{"compound": "kalsilite (KAlSiO4)", "space_group": "P63, no. 173", "system": "-3% biaxial (11-20) strain at constant perpendicular cell length", "method": "optB88-vdW", "electron effective mass [electron masses]": 0.50}
{"compound": "TaCu2Al", "space_group": "P4mm, no. 99", "method": "PBE", "elastic constant C13 [GPa]": 130.2, "elastic constant C33 [GPa]": 164.5, "elastic constant C44 [GPa]": 110.5, "Poisson's ratio (Hill average)": 0.310, "longitudinal speed of sound in a polycrystal [km/s]": 4.918, "transverse speed of sound in a polycrystal [km/s]": 2.580}
{"compound": "Ge3Si", "space_group": "P-4m2, no. 115", "system": "+2% [001] uniaxial strain", "method": "PBE", "mean transverse strain [%]": -0.487}
{"compound": "MgGe2O5", "space_group": "Cmcm, no. 63", "method": "PBE", "electron effective mass [electron masses]": 0.29}
{"compound": "BaCaPb2O6", "space_group": "P4/mmm", "system": "on the lattice of BaCaHf2O6", "method": "PBEsol", "mean distance to the nearest neighbour [Å]": 2.219, "mean distance from the Pb site to its 6 nearest neighbours [Å]": 2.055}
{"compound": "CaSrTi2O6", "space_group": "P4/mmm, no. 123", "method": "PBE", "volume [Å³ per atom]": 12.0}
{"compound": "Mg2Cd2Zn3S7", "space_group": "R3m", "method": "SevenNet-0+D3(BJ) (machine-learned potential)", "volume [Å³ per atom]": 21.8}
{"compound": "GeZrO4", "space_group": "P-4m2, no. 115", "method": "TPSS", "remark": "doubtful", "hole mass (harmonic mean over directions) [m_e]": 1.520}
{"compound": "NbAs", "space_group": "P-6m2", "method": "PW91", "density of states within about 0.2 eV of the Fermi level [states/eV per atom]": 0.199}
{"compound": "ScInN2", "space_group": "P4/mmm", "method": "PBE", "electron effective mass [electron masses]": 0.08}
{"compound": "HfZrTi2Cr8", "space_group": "P3m1, no. 156", "method": "PBEsol", "density of states within about 0.4 eV of the Fermi level [states/eV per atom]": 0.866}
{"compound": "YScAlN3", "space_group": "P3m1", "system": "-1.2% uniaxial strain along [1-100]", "method": "PET-OMAD-S (machine-learned potential)", "energy relative to the unstrained cell [meV/atom]": 1.460, "uniaxial stress, positive in tension [GPa]": -3.601}
{"compound": "gold", "method": "LDA", "elastic constant C44 [GPa]": 54.43, "Poisson's ratio (Hill average)": 0.424, "longitudinal speed of sound in a polycrystal [km/s]": 3.454, "transverse speed of sound in a polycrystal [km/s]": 1.256, "elastic Debye temperature [K]": 165.8, "observed": "C44 = 42 GPa (fcc, 298 K), Poisson's ratio = 0.42 (fcc, as drawn), longitudinal speed of sound = 3.37 km/s, transverse speed of sound = 1200 m/s (293 K, hard-drawn), Debye temperature = 165 K (compiled low-temperature limit)"}
{"compound": "Al4PAs2Sb", "space_group": "R3m", "method": "LDA", "formation energy [eV per atom]": -0.42}
{"compound": "Ga4SbAs2P", "space_group": "P-42m, no. 111", "system": "ε_biax = +1% in the (001) plane", "method": "LAK", "computed smallest direct gap [eV]": 0.563}
{"compound": "SnSi6Ge7", "space_group": "R3m, no. 160", "method": "PET-MAD-S 1.6 (machine-learned potential)", "remark": "without LO-TO splitting", "highest zone-center phonon [cm⁻¹]": 408}
{"compound": "CoNi3Si8", "space_group": "C2/m, no. 12", "system": "ε_biax = +1.5% in the (010) plane", "method": "PBE", "lattice constant a [Å]": 12.88, "lattice constant b [Å]": 3.788, "lattice constant c [Å]": 6.708, "density [g/cm³]": 4.742, "mean distance to the nearest neighbour [Å]": 2.339, "shortest distance from Si to its first shell of neighbours [Å]": 2.328}
{"compound": "In2Ga3P5", "space_group": "R3m, no. 160", "method": "LDA", "hole mass (harmonic mean over directions) [m_e]": 0.192}
{"compound": "metallic silver", "method": "SCAN", "mean Fermi velocity [10⁵ m/s]": 14.67}
{"compound": "PbSrTi2O6", "space_group": "P4/mmm", "system": "at 20 GPa", "method": "WC", "remark": "doubtful", "electron effective mass [electron masses]": 0.57}
{"compound": "Pb3HgVP4", "space_group": "P-43m, no. 215", "method": "PBE", "remark": "doubtful", "density of states within about 0.2 eV of the Fermi level [states/eV per atom]": 0.459}
{"compound": "HfSn3S8", "system": "sheet", "method": "LDA", "hole mass (harmonic mean over directions) [m_e]": 0.347}
{"compound": "Ta2VN3", "space_group": "P3, no. 143", "system": "constrained to the Ta2NbN3 lattice", "method": "r2SCAN", "density of states within about 0.4 eV of the Fermi level [states/eV per atom]": 0.189}
{"compound": "Co2Pd", "space_group": "P-3m1, no. 164", "method": "PBE", "volume [Å³ per atom]": 12.6}
{"compound": "BaSrNb2O6", "space_group": "P4/mmm", "system": "-2.25% biaxial strain in the (001) plane", "method": "BLYP", "density of states at the Fermi level [states/eV per atom]": 0.261}
{"compound": "TiRh", "space_group": "P4/mmm, no. 123", "system": "ε_biax = +1.2% in the (001) plane", "method": "rSCAN", "density of states within about 0.2 eV of the Fermi level [states/eV per atom]": 1.156, "mean Fermi velocity [10⁵ m/s]": 3.685}
{"compound": "MgCdCu2O4", "space_group": "Pm, no. 6", "method": "MACE-MPA-0 (machine-learned potential)", "volume [Å³ per atom]": 13.0}
{"compound": "ZrTi7N4", "space_group": "Cm, no. 8", "system": "ε_biax = -1% in the (001) plane", "method": "PBEsol", "density of states within about 0.4 eV of the Fermi level [states/eV per atom]": 0.512, "energy relative to the unstrained cell [meV/atom]": 2.634, "mean in-plane stress, positive in tension [GPa]": -3.211}
{"compound": "WVN2", "space_group": "P4/mmm, no. 123", "method": "AM05", "remark": "doubtful", "magnetic moment [μB per atom]": 0.12}
{"compound": "HfAuGa", "space_group": "P-6m2", "system": "+1.5% biaxial strain in the (0001) plane", "method": "PBE", "lattice constant a [Å]": 4.548, "lattice constant c [Å]": 6.226, "density [g/cm³]": 13.26, "mean distance to the nearest neighbour [Å]": 2.760, "shortest distance from Ga to its first shell of neighbours [Å]": 2.628, "longest distance from Ga to its first shell of neighbours [Å]": 2.628}
{"compound": "Mg3Y2As4", "space_group": "P-43m, no. 215", "system": "ε_biax = +0.75% in the (001) plane", "method": "PBE", "static dielectric constant": 12.1}
{"compound": "orthorhombic tungsten diphosphide", "method": "optB86b-vdW", "density of states within about 0.2 eV of the Fermi level [states/eV per atom]": 0.181}